Calculated properties

* InAl4P4As (I-4, #82): TASK calculated band gap Eg 2.6 eV
* vanadium(IV) telluride (VTe2) (R3m, #160), P = 1.5 GPa: DFT-LDA Fermi velocity averaged over the Fermi surface 2.110 10⁵ m/s
* C2F3N (Cmc21, #36), P = 3 GPa: HISS calculated direct band gap 9.594 eV, direction-averaged hole mass mh (harmonic mean) 4.736 m0
* YAgTe2 (C2/m, #12): DFT (PBEsol) electron band mass 0.57 m0
* Ta3SBr7 (Cm, #8), uniaxially strained by +1.5% along [010]: r2SCAN+D3(BJ) R(589 nm) 23.69 %, n at 589 nm 2.889, optical constant k at λ = 589 nm 0.135, n at 193 nm 2.510, optical constant k at λ = 193 nm 1.145
* ReAu3Cu (C2/c, #15), -1% (100) biaxial strain: hybrid DFT (HSE06) average DOS within approximately ±0.2 eV of the Fermi level 0.275 states/eV per atom, DOS spin polarization near EF 20.92 %, maximum local spin moment 2.314 Bohr magnetons
* ZnMnO3 (Cmcm, #63): DFT (PBEsol) V/N 14 Å3/atom
* Pd2PtGa2 (C2, #5): DFT (r2SCAN) enthalpy of formation -0.5 eV atom⁻¹
* In2AlP3 (C2/m): hybrid DFT (HSE06) calculated band gap Eg 0.0 eV
* C6H11AuCl2S3 (P212121), +1% uniaxial strain along [001]: HSE06+D3 calculated direct band gap 4.708 eV, direction-averaged hole mass mh (harmonic mean) 4.861 m0
* indium monobromide (InBr) (Pm-3m, #221): DFT-LDA calculated direct band gap 0.445 eV; vs experimental value: InBr (Cmcm): smallest direct gap = 2.33 eV (2 K, polarised reflection)
* calcium selenite (CaSeO3) (P21/c, #14), +1.5% (010) biaxial strain: DFT (PBEsol) electron band mass 1.21 m0
* PtCo2NiGe4 (Pm, #6): DFT-LDA enthalpy of formation -0.4 eV atom⁻¹
* Pb5CdSn2Te8 (Cm, #8): SCAN (remark: doubtful: it includes the strain energy of another functional's geometry) enthalpy of formation -0.3 eV atom⁻¹
* BaSn3S4 (Cmmm), on the lattice of BaPb3S4: DFT (r2SCAN) polycrystalline shear modulus in the Voigt-Reuss-Hill approximation 24.97 GPa, Hill Young's modulus EH 63.14 GPa, ν (Hill average) 0.264, longitudinal sound velocity vl (polycrystalline) 4.128 km/s, shear sound speed (polycrystalline) 2.337 km/s
* HfMn2As2 (I4/mmm, #139), -0.5% (110) biaxial strain: hybrid DFT (HSE06) V/N 14 Å3/atom
* Zr6GaP2 (P-62m, #189): DFT (r2SCAN) V/N 19 Å3/atom
* Ag2CuPS4 (I-42m, #121): rVV10+U direction-averaged hole mass mh (harmonic mean) 0.992 m0
* zinc selenogallate (ZnGa2Se4) (R3m, #160): r2SCAN+D3(BJ) V/N 23 Å3/atom
* aluminium oxybromide (AlOBr) (Pmmn, #59): rev-vdW-DF2 V/N 17 Å3/atom
* NbWMn4 (P-3m1, #164), +3% (0001) biaxial strain, out-of-plane dimension fixed: hybrid DFT (HSE06) (remark: doubtful: the average over energy may be far from the value at the Fermi level itself, and can even change the other way) average DOS within approximately ±0.4 eV of the Fermi level 0.824 states/eV per atom
* LaInWO6 (P312, #149): hybrid DFT (HSE06) calculated band gap Eg 4.2 eV
* YbAu2 (Fd-3m, #227): r2SCAN-L V/N 21 Å3/atom; vs experimental value: YbAu2 (I4/mmm): volume = 19.54 Å³/atom (diffraction)
* AuInTeSe (P4mm, #99): SevenNet-0 (machine-learned potential) V/N 26 Å3/atom